Calculated properties

| formula | symmetry | case | method | remark | result | observed |
|---|---|---|---|---|---|---|
| Cs₂PdTe₂ | Pbam, no. 55 | - | hybrid DFT (HSE06) | - | calculated widest gap near the Fermi level 1.689 eV; calculated gap between filled and empty levels 1.689 eV | - |
| chalcopyrite CdGeP₂ | I4̄2d, no. 122 | point defect Si_P, 1 in 16 | BEEF-vdW | - | calculated widest gap near the Fermi level 0.534 eV; calculated gap between filled and empty levels 0.000 eV | undoped CdGeP2 (chalcopyrite, I-42d): band gap 1.72 eV (298 K, direct) |
| O₄Sn₃ | P2₁/c, no. 14 | point defect Tl_Sn (3-fold site), 1 in 12 | hybrid DFT (HSE06) | - | calculated widest gap near the Fermi level 2.006 eV; calculated gap between filled and empty levels 0.000 eV | O4Sn3 (P21/c): band gap 2.46 eV (powder, nanostructure, UV-vis diffuse reflectance) |
| InGa2As3 | P-4m2 | - | DD-r2SCANH | - | calculated widest gap near the Fermi level 0.805 eV; calculated gap between filled and empty levels 0.805 eV | - |
| Ruddlesden-Popper Ba2SnO4 | I4/mmm | Au substituting for Sn, 1 in 5 | PBE0 | doubtful | calculated widest gap near the Fermi level 2.185 eV | - |
| InNa₃P₂ | P2₁/c, no. 14 | point defect Ge_In (site 1 of 2), 1 in 8 | hybrid DFT (HSE06) | - | calculated widest gap near the Fermi level 1.166 eV; calculated gap between filled and empty levels 0.000 eV | undoped InNa3P2 (P21/c): band gap 1.37 eV (powder, UV-Vis reflectance) |
| O₄SiSn | Cmmm, no. 65 | point defect Ti_Sn, 1 in 4 | hybrid DFT (HSE06) | - | calculated widest gap near the Fermi level 3.955 eV; calculated gap between filled and empty levels 3.955 eV | - |
| GeO₈Sn₃ | Pmmm, no. 47 | neutral point defect Va_O (site 1 of 4), 24-atom cell | hybrid DFT (HSE06) | - | calculated widest gap near the Fermi level 1.504 eV; calculated gap between filled and empty levels 1.504 eV | - |
| Ga₈S₄Se₃Te | Cm, no. 8 | point defect As_Se (site 3 of 3), 8.33% As | r2SCAN+D3(BJ) | - | calculated widest gap near the Fermi level 1.409 eV; calculated gap between filled and empty levels 0.000 eV | - |
| GaAl3N3P | Pm | Cd substituting for Ga, 1 in 4 | DFT (PBEsol) | doubtful | calculated widest gap near the Fermi level 0.201 eV | - |
| MoO₆W | Pm, no. 6 | point defect N_O (site 1 of 6), 1 in 24 | rev-vdW-DF2 | doubtful | calculated widest gap near the Fermi level 0.541 eV | - |
| K2Mo2O7 | P-1 | F substituting for O (site 3 of 7), 1 in 28 | r2SCAN0 | - | calculated widest gap near the Fermi level 3.795 eV; calculated gap between filled and empty levels 3.795 eV; net spin moment of the cell 1 μB; largest spin moment on one atom 0.514 μB | - |
| CdCu₂S₃SeSn | Cm, no. 8 | - | PBEsol+D3 | - | calculated widest gap near the Fermi level 0.288 eV; calculated gap between filled and empty levels 0.071 eV | - |
| Cl₃MoO | C2, no. 5 | point defect P_O, 1 in 6 | hybrid DFT (HSE06) | - | calculated widest gap near the Fermi level 1.995 eV; calculated gap between filled and empty levels 1.995 eV; net spin moment of the cell 5 μB; largest spin moment on one atom 0.849 μB | - |
| tetragonal SrTiO3 | I4/mcm | Ta substituting for Sr, 1 in 8 | hybrid DFT (HSE06) | - | calculated widest gap near the Fermi level 2.930 eV; calculated gap between filled and empty levels 0.000 eV; net spin moment of the cell 3 μB | undoped SrTiO3 (perovskite, I4/mcm): band gap 3.26 eV (single crystal, 3 K, optical absorption) |
| Ag₂GeRb₂S₄ | C2/c, no. 15 | point defect As_S (site 2 of 2), 1 in 16 | hybrid DFT (HSE06) | - | calculated widest gap near the Fermi level 1.293 eV; calculated gap between filled and empty levels 1.272 eV; net spin moment of the cell 1 μB; largest spin moment on one atom 0.335 μB | - |
| PtS₂Se₂Ti | Pm, no. 6 | point defect Te_Se (next to 1 Pt and 2 Ti), 1 in 8 | r2SCAN+rVV10 | - | calculated widest gap near the Fermi level 0.418 eV; calculated gap between filled and empty levels 0.418 eV | - |
| Ca₂CrO₇P | Cm, no. 8 | neutral point defect Fᵢ, 33-atom cell | hybrid DFT (HSE06) | doubtful | calculated widest gap near the Fermi level 1.214 eV | - |
| AsAuHLa | P3m1, no. 156 | point defect Se_As, 1 in 8 | rMGGAC | - | calculated widest gap near the Fermi level 0.577 eV; calculated gap between filled and empty levels 0.000 eV | - |
| AlH₆NaRb₂ | Fm3̄m, no. 225 | - | DFT (r2SCAN) | - | calculated widest gap near the Fermi level 2.870 eV; calculated gap between filled and empty levels 2.870 eV | - |
| AgCsRbSb | P2₁/m, no. 11 | neutral point defect Agᵢ, 32-atom cell | hybrid DFT (HSE06) | doubtful: the cell, or its vacuum, may be too small for this result | calculated widest gap near the Fermi level 1.353 eV | - |
| As₂CuFe₂H₂O₁₀ | P1̄, no. 2 | - | WC | not the ground state; doubtful | calculated widest gap near the Fermi level 0.725 eV; calculated gap between filled and empty levels 0.725 eV | - |
| B₂GeMgO₆ | R3̄, no. 148 | point defect Sb_Mg, 25% Sb | DFT (PBEsol) | - | calculated widest gap near the Fermi level 2.847 eV; calculated gap between filled and empty levels 0.000 eV | - |
| CoNaNi₂O₆ | C2/m, no. 12 | point defect Cl_O (site 1 of 2), 1 in 30 | DFT (r2SCAN) | doubtful: the cell isn't fully relaxed | calculated widest gap near the Fermi level 0.553 eV; calculated gap between filled and empty levels 0.553 eV | - |
| F₆LiScTl₂ | Fm3̄m, no. 225 | neutral point defect Tlᵢ, 40-atom cell | hybrid DFT (HSE06) | - | calculated widest gap near the Fermi level 3.667 eV; calculated gap between filled and empty levels 0.000 eV | - |
| CdHg₃Te₄ | P4̄m2, no. 115 | neutral point defect Va_Te (next to 2 Cd and 2 Hg), 32-atom cell | hybrid DFT (HSE06) | - | calculated widest gap near the Fermi level 0.881 eV; calculated gap between filled and empty levels 0.881 eV | - |
| Cl₂OPd₂ | I4₁/amd, no. 141 | - | B3PW91 | - | calculated widest gap near the Fermi level 2.723 eV; calculated gap between filled and empty levels 2.723 eV | - |
| ClSbSe | P6₃mc, no. 186 | point defect Te_Se, 1 in 18 | DSH | - | calculated widest gap near the Fermi level 1.668 eV; calculated gap between filled and empty levels 1.668 eV | - |
| In₁₆PoS₁₅Se₈ | Cm, no. 8 | - | hybrid DFT (HSE06) | - | calculated widest gap near the Fermi level 2.376 eV; calculated gap between filled and empty levels 2.376 eV | - |
| Cd₄Mg₃S₄Se₃ | P1, no. 1 | point defect P_S (next to 1 Cd and 3 Mg), 1 in 8 | hybrid DFT (HSE06) | - | calculated widest gap near the Fermi level 1.185 eV; calculated gap between filled and empty levels 1.045 eV; net spin moment of the cell 1 μB; largest spin moment on one atom 0.314 μB | - |
| HfIn₂O₇Si | Cm, no. 8 | - | hybrid DFT (HSE06) | - | calculated widest gap near the Fermi level 4.458 eV; calculated gap between filled and empty levels 4.458 eV | - |
| Cd₄Se₇TeZn₄ | P3m1, no. 156 | - | hybrid DFT (HSE06) | - | calculated widest gap near the Fermi level 0.709 eV; calculated gap between filled and empty levels 0.709 eV | - |